Simulation summary

formula; space group; system; theory; remark; result; lab value
tetragonal Mg4NiCu; P4/mcc, no. 124; (101) surface, t_film = 8.0 Å; r2SCAN; -; work function Φ 3.75 eV; -
Ba2SrPbSe4; P2/m; neutral Se vacancy (next to 3 Ba, 2 Pb and 1 Sr), 32-atom cell; RS-DDH; doubtful; calculated width of the largest electronic gap close to EF 1.553 eV; -
tetragonal LaCuNiGe2; P4/nmm, no. 129; (100) surface, t_film = 8.4 Å; r2SCAN; -; "average distance from each atom to its closest neighbor 2.538 Å; film thickness measured between the outermost atomic centers 6.591 Å; shortest interatomic contact 2.354 Å"; -
Mg2CdS3; Fdd2; (010) surface, 12.1 Å film; HLE17; -; CBM depth below vacuum 4.17 eV; -
Ti4Pd; I4/mmm; (101) surface, 9.1 Å film; MS-PBEl; -; calculated band-gap energy 0.00 eV; -
monoclinic strontium titanate; P21/m, no. 11; (010) surface, t_film = 3.8 Å; TM; -; VBM depth below vacuum 5.22 eV; SrTiO3 (cubic perovskite, Pm-3m): ionisation energy 7.5 eV ((001) face, photoelectron spectroscopy)
hexagonal SrPt2Si; P6222, no. 180; (11-20) surface, t_film = 7.2 Å; r²SCAN+SOC; -; work function Φ 3.75 eV; -
orthorhombic Au2Ag7InSn2; Amm2, no. 38; neutral Ag antisite on the Au site, supercell size: 36 atoms, reference: pure elements; r2SCAN; -; E_form 0.15 eV; -
hexagonal CoPt5; P-62m, no. 189; (10-10) surface, t_film = 4.1 Å; HSE06; doubtful: it includes the strain energy of another functional's geometry; E_surf 1.79 J m-2; -
TiMo3Te8; P-6m2; neutral Te vacancy (site 1 of 4), 36-atom cell; HSE06; -; density of states within about 0.4 eV of the Fermi energy 0.211 states/eV per atom; -
monoclinic Cu2HgSiSTe3; Cm, no. 8; substitutional Bi on the Hg site, 1/4 substitution; r2SCAN; -; "cell length a 8.734 Å; b-axis length 8.558 Å; cell parameter along the c axis 6.997 Å; average distance from the dopant site to its 4 nearest neighbors 2.966 Å; relative change in volume per atom 1.590 %"; -
cubic TiVMoCo; F-43m, no. 216; (110) surface, t_film = 4.2 Å; HSE06; doubtful: it includes the strain energy of another functional's geometry; E_surf 2.65 J m-2; -
delafossite LaCuO2; -; substitutional Rh on the Cu site, 1/8 substitution; BLYP; -; "net μ_spin per cell 2 μ_B; largest local magnetic moment (spin contribution) 1.460 μ_B"; -
tetragonal dihafnium silicide; I4/mcm, no. 140; -; r2SCAN; -; "cell length a 6.558 Å; cell parameter along the c axis 5.171 Å"; a = 6.48, c = 5.21 Å (tetragonal)
trigonal TiHf2C2N; P3m1, no. 156; neutral C antisite on the N site, supercell size: 24 atoms, reference: pure elements; PBEsol; -; E_form 1.92 eV; -
tetragonal NbAu4; I4/mmm, no. 139; -; HSEsol; -; density of states within about 0.2 eV of the Fermi energy 0.384 states/eV per atom; -
orthorhombic YTaN2O; Pmc21, no. 26; (110) surface, t_film = 9.4 Å; PBEsol; -; E_surf 1.46 J m-2; -
hexagonal Y6MnSn2; P-62m, no. 189; (10-10) surface, t_film = 20.9 Å; r2SCAN; -; "average distance from each atom to its closest neighbor 3.100 Å; film thickness measured between the outermost atomic centers 19.68 Å; shortest interatomic contact 2.977 Å"; -
tetragonal U2PtC2; I4/mmm, no. 139; -; HSE06; -; calculated band-gap energy 0.00 eV; band gap 0 eV (a metal, no gap)
Ruddlesden–Popper NaLaTiO4; -; (100) surface, t_film = 5.6 Å; AM05; -; VBM depth below vacuum 4.25 eV; -
monoclinic VNbO4; C2/m, no. 12; (110) surface, t_film = 11.0 Å; r²SCAN+D3(BJ)-ATM; -; VBM depth below vacuum 4.84 eV; -
orthorhombic Ca2LaRh; Cmcm, no. 63; (110) surface, t_film = 7.5 Å; HSE06; doubtful: it includes the strain energy of another functional's geometry; E_surf 0.75 J m-2; -
orthorhombic LaMn2SiN; Cmcm, no. 63; (100) surface, t_film = 5.7 Å; r2SCAN; not the ground state; "density of states within about 0.2 eV of the Fermi energy 0.507 states/eV per atom; spin polarisation in the vicinity of the Fermi level -10.27 %; largest local magnetic moment (spin contribution) 3.183 μ_B"; -
Ba8ZnGa2; P-1; neutral Ga interstitial, 33-atom cell, from the pure elements; PBEsol; -; E_form -0.36 eV; -
monoclinic AlSeAt; C2/m, no. 12; neutral At-site vacancy, simulation box of 36 atoms; rVV10; -; "net μ_spin per cell 1 μ_B; largest local magnetic moment (spin contribution) 0.297 μ_B"; -
Ba2Rh2Zn; R-3m; (11-20) surface, 4.4 Å film; LDA; -; calculated band-gap energy 0.00 eV; -
NbNi2Sn; -; (110) film, about 11 Å thick, with Pb for the outermost Sn; PBEsol; -; "average distance from each atom to its closest neighbor 2.569 Å; thickness between the outermost atoms 9.754 Å; substituent–host nearest-neighbor distance in the film 2.869 Å"; -
orthorhombic VCrGe2O8; Imm2, no. 44; -; LDA; doubtful: it includes the strain energy of another functional's geometry; ΔH_mix relative to CrGeO4 (I41md) and VGeO4 (I41md) -6.862 meV/atom; -
NbWMo2C2; P21; -; SOGGA; doubtful: it includes the strain energy of another functional's geometry; ΔHf -0.30 eV per atom; -
rhombohedral InSbGeTe4; R3m, no. 160; -; r²SCAN+rVV10; doubtful: the gap is so narrow that the bands may be inverted; me* 0.17 m_e; -
PdAuCu3; C2/c; (001) surface, 8.7 Å film; TASK; -; density of states within about 0.2 eV of the Fermi energy 0.265 states/eV per atom; -
rutile germanium dioxide; P42/mnm, no. 136; substitutional Ir on the Ge site, 1/8 substitution; PBEsol; -; energy of substitution 3.25 eV; -